Relaxed structures from a DFT study of 2H-WSe2 (P63/mmc) with C on 2.08% of the Se sites (6.7×10²⁰ cm⁻³); bulk layered crystal, periodic array of neutral dopants, at the undoped r2SCAN+rVV10 lattice

They can include metastable forms, forms that only their symmetry keeps from distorting, and reference structures, such as a clean host or a free molecule. Many lattices were held, and may come from another functional.

A doped cell (1 C, 47 Se and 24 W atoms), relaxed in r2SCAN+rVV10 on the undoped crystal's lattice:
72
Lattice="-9.9001 -5.7158 0 -9.9001 5.7158 0 0 0 -13.1509" pbc="T T T"
Se -13.2 -1.909 -11.528
Se -9.9 -1.909 -11.528
Se -6.6 -1.908 -11.528
Se -18.149 0.95 -11.528
Se -14.85 0.948 -11.528
Se -11.55 0.947 -11.528
Se -8.25 0.949 -11.528
Se -4.951 0.95 -11.528
Se -1.65 0.953 -11.528
Se -13.204 3.804 -11.529
Se -9.896 3.804 -11.529
Se -6.6 3.807 -11.529
W -9.9 -3.816 -9.858
W -14.85 -0.957 -9.859
W -11.55 -0.958 -9.858
W -8.25 -0.957 -9.858
W -4.95 -0.956 -9.858
W -16.499 1.902 -9.858
W -13.2 1.901 -9.858
W -9.901 1.901 -9.859
W -6.601 1.902 -9.858
W -3.3 1.9 -9.858
W -11.55 4.759 -9.867
W -8.25 4.76 -9.858
Se -13.2 -1.911 -8.19
Se -9.9 -1.911 -8.19
Se -6.599 -1.908 -8.191
Se -18.15 0.948 -8.19
Se -14.849 0.949 -8.191
Se -11.55 0.949 -8.19
Se -8.251 0.949 -8.191
Se -4.95 0.949 -8.19
Se -1.65 0.941 -8.19
Se -13.195 3.809 -8.192
Se -9.905 3.809 -8.191
Se -6.601 3.808 -8.19
Se -6.583 -3.802 -4.968
Se -14.844 -0.951 -4.972
Se -11.546 -0.967 -4.968
Se -8.244 -0.951 -4.972
Se -6.61 1.915 -4.968
Se -9.917 -3.859 -4.946
Se -4.894 -0.944 -4.946
Se -13.164 1.949 -4.946
Se -9.93 1.949 -4.946
Se -3.277 1.857 -4.945
Se -8.3 4.772 -4.946
C -11.546 4.764 -4.118
W -8.232 -4.753 -3.293
W -16.505 -1.892 -3.302
W -13.201 -1.917 -3.3
W -9.891 -1.916 -3.301
W -6.588 -1.894 -3.3
W -3.232 -1.867 -3.251
W -11.547 0.937 -3.293
W -14.833 0.956 -3.301
W -8.26 0.956 -3.301
W -4.962 0.963 -3.292
W -9.96 3.848 -3.25
W -1.647 0.88 -3.25
Se -9.881 -3.804 -1.622
Se -14.847 -0.952 -1.637
Se -11.546 -0.973 -1.631
Se -8.247 -0.951 -1.637
Se -18.134 -0.94 -1.622
Se -4.958 -0.94 -1.622
Se -16.477 1.917 -1.631
Se -13.193 1.891 -1.622
Se -9.901 1.89 -1.622
Se -6.615 1.918 -1.631
Se -3.313 1.911 -1.622
Se -11.546 4.764 -1.444
